Calculated properties

Compound & Symmetry & System & Functional & Remark & Result & expt. \\
\hline
Ge2 Ir3 Pd3 Si1 & P-6 & - & PET-OMAD-S (machine-learned potential) & - & G_VRH 53.44 GPa; E_Hill 147.7 GPa; elastic tensor component C11 289.2 GPa; elastic tensor component C12 215.7 GPa; elastic tensor component C13 165.6 GPa; elastic tensor component C33 237.8 GPa & - \\
HfTi2Pt9 & P-3m1 & - & r2SCAN+SOC & - & atomic volume 15.4 Å^3/atom & - \\
rock-salt HfC & Fm-3m & +1% biaxial strain in the (111) plane & HSE06 hybrid DFT & - & electronic DOS in a window of about ±0.2 eV centered on the Fermi energy 0.099 states/eV per atom; energy difference ΔE with respect to the unstrained lattice 4.248 meV/atom; average in-plane normal stress (+ tensile, − compressive) 5.463 GPa & - \\
Cd1 La3 O1 & Pm-3m & - & optB88-vdW & doubtful & electronic DOS in a window of about ±0.2 eV centered on the Fermi energy 0.677 states/eV per atom & - \\
C1 Mo2 N2 Zr1 & Imm2 & - & HSE06 hybrid DFT & - & theoretical VBM–CBM gap 0.00 eV & - \\
In1 Nb3 & P4/mmm & - & r2SCAN meta-GGA & doubtful & mean Fermi speed 3.260 10⁵ m/s; c-axis unscreened plasma energy 3.123 eV & - \\
Fe1 Ge2 & I4/mcm & at 3 GPa & r2SCAN meta-GGA & - & magnetic moment 0.51 μ_B/atom & - \\
rock-salt MgSe & - & under uniaxial strain of -0.75% in the [111] direction & DFT (PBEsol) & - & atomic volume 20.1 Å^3/atom & - \\
ScIr2Ga2 & I4/mmm & on the lattice of LaIr2Ga2 & HSE06 hybrid DFT & - & min. optical phonon freq. at Γ (imag. as negative) -77.32 cm-1 & - \\
MgCd3Se2Te2 & Amm2 & - & r2SCAN meta-GGA & without LO-TO splitting & maximum zone-center phonon frequency (no LO-TO splitting) 263 cm-1 & - \\
Mg2 Si1 & Fm-3m & - & revTPSS & - & atomic volume 21.2 Å^3/atom & volume 21.34 Å³/atom (diffraction) \\
ordered In0.8Ga0.2P & I-4 & - & DFT (PBEsol) & - & incompressibility 70 GPa & - \\
MgAgCl3 & R-3 & - & DFT-LDA & - & conduction-band effective mass 0.31 m_e & - \\
ordered GaAs0.5Sb0.5 & R-3m & - & r2SCAN meta-GGA & without LO-TO splitting & maximum zone-center phonon frequency (no LO-TO splitting) 166 cm-1 & - \\
Ge1 Te3 V1 & R-3 & - & rVV10 & - & magnetic moment 0.40 μ_B/atom & - \\
Mo2 S5 Te1 W1 & P3m1 & - & DFT-LDA & doubtful: it includes the strain energy of another functional's geometry & formation energy -0.91 eV/atom & - \\